trigonal Cr1 Ni1 Se2 (P3̄m1, no. 164), P = 2.5 GPa
functional: GGA-PBE
net moment: 0.58 μB per atom

hexagonal Fe1 Ge1 La1 (P6̄2m, no. 189)
functional: GGA-PBE
net moment: 0.84 μB per atom

MnFe2Ni9 (Cmmm)
functional: vdW-DF-cx
net moment: 1.21 μB per atom

orthorhombic MnS (manganese monosulfide) (Cmc2₁, no. 36), in the MnSe lattice
functional: GGA-PBE
net moment: 0.00 μB per atom

rhombohedral Co1 Pd1 (R3̄m, no. 166), uniaxial strain ∥ [0001]: +2.25%, transverse dimensions constant
functional: GGA-PBEsol
net moment: 1.09 μB per atom
observed: unstrained Co1 Pd1 (phase not stated): saturation moment per atom 1.16 μB

CaIrO3 (Cmcm)
functional: r²SCAN
remark: doubtful
net moment: 0.19 μB per atom
observed: saturation moment per atom 0.008 μB (polycrystal, 5 K, SQUID magnetometry)

monoclinic Cd1 Mn1 S2 (Cm, no. 8), under uniaxial strain of -1.2% in the [100] direction
functional: LDA
net moment: 0.00 μB per atom

La4Ni3O10 (I4/mmm)
functional: r²SCAN
net moment: 0.23 μB per atom

Ni3Fe (R-3m), at 12 GPa
functional: WC
net moment: 1.06 μB per atom
observed: Ni3Fe (Pm-3m) at ambient pressure: saturation moment per atom 1.183 μB (magnetic induction)

trigonal Mo3 S7 Se1 V1 (P3m1, no. 156)
functional: HSE06
net moment: 0.09 μB per atom

NaLaMn2F8 (I422)
functional: PBE+U
net moment: 0.00 μB per atom

MnSnBi (Fmmm)
functional: LDA
net moment: 0.99 μB per atom